1. TlAlO<sub>2</sub> (space group Fd-3m): HSE06 computed minimum vertical gap between the valence and conduction bands 3.71 eV
2. Gd<sub>3</sub>TcO<sub>7</sub> (space group Cmcm): r2SCAN (remark: the magnetic order is undecided) maximum local moment m<sub>max</sub> 6.87 Bohr magnetons, spontaneous magnetization 0.00 T, min(E<sub>non</sub>-FM) − E<sub>FM</sub> -9 meV per magnetic atom
3. KTm2Ag3Se5 (space group Cmcm): r²SCAN+rVV10 density ρ 6.73 g cm⁻³
4. Li<sub>2</sub>Cd<sub>2</sub>O<sub>3</sub> (space group C2/m): r2SCAN bulk modulus K 74 GPa
5. MgBe<sub>2</sub>H<sub>6</sub> (space group C2/c): r²SCAN+rVV10 bulk modulus K 35 GPa
6. CdSnGeAsP (space group P1): HSE06 computed minimum vertical gap between the valence and conduction bands 0.88 eV
7. Zr5Pb3 (space group P63/mcm): r2SCAN density ρ 9.47 g cm⁻³, decomposition energy ΔE<sub>d</sub> (compound minus competing phases) -15 meV atom⁻¹, cohesive energy 4.98 eV/atom, total density of states (TDOS) at E<sub>F</sub> 0.54 per eV per atom
8. Ta<sub>2</sub>V<sub>3</sub>Si (space group P6<sub>3</sub>/mmc): the RPA on formation and cohesion (on r²SCAN's orbitals) RPA formation energy -0.32 eV/atom
9. ZnNi<sub>4</sub>O<sub>6</sub> (space group Cmcm): r2SCAN volume 9.1 Å3/atom
10. MnGe (space group P2<sub>1</sub>3): r²SCAN, quasi-harmonic to first order mean linear thermal expansion coefficient at 300 K from r2SCAN 26.6 ×10⁻⁶ K⁻¹, average Grüneisen parameter at 300 K (r2SCAN) 2.07, constant-volume thermal pressure coefficient at 300 K from the r2SCAN functional 5.67 MPa/K
11. Hf<sub>2</sub>Ta<sub>2</sub>Al<sub>3</sub>(11-23) slab (space group P6/mmm): r2SCAN surface formation energy 2.44 J m-2
12. MgTe (space group Fm-3m): r²SCAN+rVV10 volume 26.0 Å3/atom; vs experiment: MgTe (P63mc): volume = 32.42 Å³/atom (diffraction)
13. NiAs-type ScTe (space group P63/mmc): PBEsol bulk modulus K 71 GPa
14. Li<sub>4</sub>Fe<sub>3</sub>GaO<sub>8</sub> (space group R-3m): r2SCAN E<sub>form</sub> -1.94 eV/atom
15. Al2SiTe (space group Pna21): r2SCAN density ρ 3.29 g cm⁻³, decomposition energy ΔE<sub>d</sub> (compound minus competing phases) 44 meV atom⁻¹, cohesive energy 3.72 eV/atom
16. GdFe<sub>2</sub>B<sub>2</sub> (space group I4/mmm): r2SCAN maximum local moment m<sub>max</sub> 7.12 Bohr magnetons, spontaneous magnetization 0.80 T, abs(P(E<sub>F</sub>)) 28 %, min(E<sub>non</sub>-FM) − E<sub>FM</sub> -36 meV per magnetic atom
17. CoRh (space group P4/mmm): r2SCAN E<sub>form</sub> 0.02 eV/atom
18. GaVO<sub>3</sub> (space group P6<sub>3</sub>/mmc): r²SCAN+U E<sub>form</sub> -2.29 eV/atom
19. ScPd<sub>2</sub>B(10-10) slab (space group P6<sub>2</sub>22): r2SCAN surface formation energy 1.79 J m-2
20. K2AsS3 (space group C2/m): r2SCAN magnetic moment 0.00 μB per atom
21. montroydite (HgO) (space group Pnma): HSE06 computed minimum vertical gap between the valence and conduction bands 2.96 eV
22. Ti<sub>15</sub>VO<sub>24</sub> (space group P1): r2SCAN (remark: the magnetic order is undecided) maximum local moment m<sub>max</sub> 1.76 Bohr magnetons, spontaneous magnetization 0.05 T, min(E<sub>non</sub>-FM) − E<sub>FM</sub> 2 meV per magnetic atom
23. hexagonal Fe<sub>3</sub>Ge: r2SCAN bulk modulus K 143 GPa
24. LiMgN (space group F-43m): r2SCAN bulk modulus K 108 GPa